formula & symmetry & system & functional & remark & calculated band gap [eV] & experiment \\
\hline
ZnS2C2O6F6 & R-3 & isolated sheet, 2L & HSEsol & - & 8.03 & - \\
GdO2 & C2/m & - & DFT-HSE06 & - & 5.45 & - \\
Ba2SnBi2 (100) & P4/mbm & film thickness 12.6 Å & MGGAC & - & 0.00 & - \\
Sc3Hf2ZrN6 & C2/m & - & DFT-HSE06 & - & 0.00 & - \\
NaGeP (11-20) & P6_3mc & film thickness 7.2 Å & DFT-HSE06 & - & 1.09 & - \\
Mo5Pt4 & I4/mmm & (110) surface, 17.7 Å film & DFT-HSE06 & - & 0.00 & - \\
Hf2TeSeH2I2 & Pm & - & GW (G0W0 from PBEsol) & - & 2.25 & - \\
PdCu3 & I4/mmm & (100) surface, 7.4 Å film & DFT-HSE06 & - & 0.00 & bulk PdCu3 (Fm-3m): band gap = 0 eV (a metal, no gap) \\
Al2NP (110) & Pmc2_1 & film thickness 12.0 Å & DFT-r2SCAN & - & 1.98 & - \\
ScZnIn2 & - & (001) film, about 7 Å thick ({0001} on the underlying hexagonal axes), with Ga for the outermost In & DFT-HSE06 & - & 0.00 & - \\
Fe2CoGe (110) & F-43m & film thickness 4.0 Å & DFT-PBEsol & - & 0.00 & - \\
Y4AgZn (101) & P4/mmm & film thickness 10.2 Å & rev-vdW-DF2 & - & 0.00 & - \\
MnPbTeO6 & P312 & (11-20) surface, 5.1 Å film & DFT-PBEsol & not the ground state & 0.53 & - \\
YMnAu4 & - & slab cut parallel to the (110) plane, thickness of about 8 Å, with substitution of the outermost Au by Pd & DFT-HSE06 & - & 0.00 & - \\
Rb2ZrCl4Br2 (010) & C2/m & film thickness 7.2 Å & DFT-HSE06 & - & 4.62 & bulk Rb2ZrCl4Br2 (alloy, Fm-3m): optical gap = 3.78 eV (optical band gap) \\
Fe3Ni4 & Immm & (110) surface, 10.1 Å film & DFT-r2SCAN & - & 0.00 & - \\